How well do first-principles methods describe VCr2C2 (Cmcm)?

Volume: calculated: r²SCAN+rVV10 9.53 Å³/atom; DFT-PBE 9.23 Å³/atom; DFT-PBEsol 8.95 Å³/atom; DFT-r2SCAN 9.62 Å³/atom | expt.: 9.27 Å³/atom (diffraction)